Formula, Symmetry, System, Theory, Remark, Result, lab value
trigonal ordered MgS0.5Te0.5, P3m1, +2.25% biaxial strain parallel to (0001), PET-OMAD-S (machine-learned potential), -, wavenumber of the lowest-lying optical phonon at the Brillouin zone centre (negative if imaginary) 61.97 1/cm, -
cubic CaLaPdGa, F-43m, -, r2SCAN, -, electronic density of states near the Fermi level (within about 0.2 eV) 0.714 states/eV per atom; avg. Fermi velocity vF 4.422 10⁵ m/s, -
tetragonal Zr3Cu2, I4/mmm, -, SevenNet-l3i5 (machine-learned potential), -, wavenumber of the lowest-lying optical phonon at the Brillouin zone centre (negative if imaginary) 79.16 1/cm, -
CoSb3, Im-3, at 0.5 GPa, PBEsol, -, mean atomic volume 22.6 Å3/atom, CoSb3 (Im-3) at ambient pressure: volume 23.69 Å³/atom (diffraction)
monoclinic NaAlSe2, C2/c, -0.8% biaxial strain parallel to (001), HSE06, -, mean atomic volume 25.3 Å3/atom, -
CdHgZnS3, Cm, -, r2SCAN, -, E_form -0.67 eV per atom, -
tetragonal Li2HgSiSe4, I-4, -, OFR2, -, E_form -0.75 eV per atom, -
trigonal Cd2ZnS3, P3m1, -, PBEsol, without LO-TO splitting, highest Γ-point phonon frequency 325 1/cm, -